PbAs₂Te₄ (0 0 1) [C2/m]
functional: r2SCAN+rVV10
surface energy γ: 0.25 J/m2

ZnBeTe₂ [I-42d], temperature: 300
functional: HSE06 hybrid DFT
maximum directional lattice thermal conductivity κ_lat at T = 300 K (BTE with HSE06 force constants): 16.49 W/m·K
orientation-averaged phonon thermal conductivity at 300 K excluding phonon-isotope scattering (BTE with the HSE06 hybrid functional): 17.13 W/m·K
4ph share of the total scattering rate of heat-carrying phonons at 300 K (HSE06 phonon BTE): 9.2 %
MFP below which phonons contribute 50% of κ_lat at 300 K (HSE06, BTE): 185.1 nm
κL along a at 300 K (HSE06, BTE): 16.49 W/m·K
HSE06 phonon thermal conductivity in the b direction at 300 K from Boltzmann transport theory: 16.49 W/m·K

Li₆Hf₂Zr₅TiNi₈In₆Pb₂ [R3m]
functional: r2SCAN meta-GGA
maximum directional lattice thermal conductivity at 300 K from the Boltzmann transport equation with r2SCAN: 6.33 W/m·K

Na₂BeF₄ [Ama2]
functional: r2SCAN meta-GGA
mean atomic volume: 11.5 Å3/atom
expt.: Na2BeF4 (P21/c): volume = 12.51 Å³/atom (diffraction)

Ti₈N₇ [P4₃32]
functional: r2SCAN meta-GGA
mean atomic volume: 10.1 Å3/atom

ZnCoS₂ [Pmc2₁]
functional: r2SCAN+rVV10
G-modulus: 34 GPa
tensile modulus: 88 GPa

Sc₂NbC₂Se [P-3m1], spin-orbit: if heavy
functional: linear response in r2SCAN
λ: 0.47

Ag₃InGa₂Se₆ [I-4]
functional: r2SCAN+rVV10
G-modulus: 14 GPa
tensile modulus: 38 GPa

Cu2Be13Te14 [Pm], temperature: 300
functional: Boltzmann equation in r2SCAN+rVV10
mode-averaged phonon linewidth normalized by frequency at 300 K in r2SCAN with van der Waals corrections: 1.3 %
Wigner coherence term as a fraction of the total lattice thermal conductivity at 300 K (r2SCAN, Boltzmann transport): 5.00 %

Bi₂SeS₂ (1 0 0) [Pnma]
functional: r2SCAN+rVV10
surface energy γ: 0.29 J/m2

Cs₂SiTe₃ [C2/m]
functional: r2SCAN+rVV10
mass per unit volume: 4.30 g/cm³
E_compound − E_competing phases: -5 meV per atom
cohesive energy per atom: 3.16 eV/atom

LiAl₂PS₂ (0 0 1) [I-4m2]
functional: r2SCAN meta-GGA
ionization potential (IP): 4.21 eV